Calculated properties

Compound & Space group & Case & Functional & Remark & Static permittivity & measured \\
\hline
C5Si & P3m1 & +1.5% biaxial strain in the (0001) plane & GGA-PBEsol & - & 7.9 & - \\
Zn$_3$Ga$_2$O$_6$ & R3m & - & GGA-PBE & doubtful & 13.3 & - \\
HfZrO$_4$ & P$\bar{4}$m2 & +1.6% uniaxial strain along [110], other dimensions held & GGA-PBEsol & - & 87.7 & Hf0.5Zr0.5O2 (ferroelectric orthorhombic, Pca21): static permittivity 40 (film, 10 nm, C-V measurement) \\
Al3InP4 & P-43m & - & GGA-PBEsol & - & 11.3 & - \\
HgO & P3221 & +1.5% uniaxial strain along [1-100], other dimensions held & PBE+D3(BJ) & doubtful & 11.7 & unstrained HgO (Pnma): static permittivity 9.4 (298 K, yellow form, at 100 kHz) \\
WMoS$_4$ & P$\bar{6}$m2 & at 6 GPa & PBE+D3(BJ) & - & 13.6 & - \\
stishovite (SiO$_2$) & - & -1.5% uniaxial strain along [100] & GGA-PBEsol & - & 10.4 & unstrained SiO2 (amorphous, fused silica): static permittivity 3.78 \\
InAlO$_3$ & P6$_3$/mmc & at 3 GPa & GGA-PBEsol & - & 10.0 & - \\